Formula; Space group; Case; Theory; max. atomic spin moment ms [μ_B]; experimental value
hexagonal Zn2InCrO5; P63/mmc, no. 194; -; PBE+U; 3.030; -
orthorhombic NaVSiO4; Cmcm, no. 63; -; r2SCAN; 1.860; -
Li2MnN2; P-3m1; -0.75% uniaxial strain along [1-100]; HSE06; 3.131; -
orthorhombic Eu2SrCo6P6; Immm, no. 71; -; PBE+U; 6.720; -
orthorhombic Co2ZrO5; Cmcm, no. 63; -; PBE+U; 3.080; -
MnP-type FeP; -; -; rSCAN; 1.366; ordered moment 0.46 μB (MnP-type orthorhombic, helimagnetic, for Fe, neutron diffraction)
monoclinic AgMoP2Se6; C2, no. 5; -; PBE0; 2.518; -
Li2Co3F8; R-3m; -; PBEsol; 2.615; -
CeB6; Pm-3m; +1% uniaxial strain along [111]; LDA; 0.585; unstrained CeB6 (CaB6 type, Pm-3m): ordered moment 0.7 μB (for Ce, 1.3 K)
CaCr2As2O10; Fddd; -; r2SCAN; 2.370; -
monoclinic Cu3V2MnO6; C2/m, no. 12; -; r2SCAN; 4.020; -
CuAlCr4S8; F-43m; -; PW91; 2.685; ordered moment 2.2 μB (for Cr, 2 K, powder neutron diffraction)